Simulation summary

* monoclinic In₂O₃ [C2/m], (100) slab, slab thickness = 11.6 Å: r2SCAN+D3(BJ) theoretical smallest direct gap 1.242 eV; vs measured: bulk In2O3 (cubic bixbyite, Ia-3): band gap = 2.7 eV (single crystal, photoemission)
* trigonal Nb₄WCN₄ [P3m1], neutral O interstitial (Oᵢ), supercell of 40 atoms: DFT-PBEsol mean density of states in a window of roughly ±0.4 eV centred on E_F 0.232 states/eV per atom